Measurements on LiCl (Fm-3m) find a volume of 17.00 Å³/atom (diffraction). With PBE+D4, we obtain for rock-salt LiCl (Fm-3m) a cell volume per atom of 16.6 Å³ per atom.
With HSE06@PBE, we obtain for YAl₇N₈ (Cmmm) a computed minimum direct energy gap of 4.562 eV.